Experiment gives KS2Sn (R-3m) a volume of 24.89 Å³/atom (diffraction). According to r²SCAN, KS2Sn (R-3m) has an atomic volume of 25.5 Å³/atom.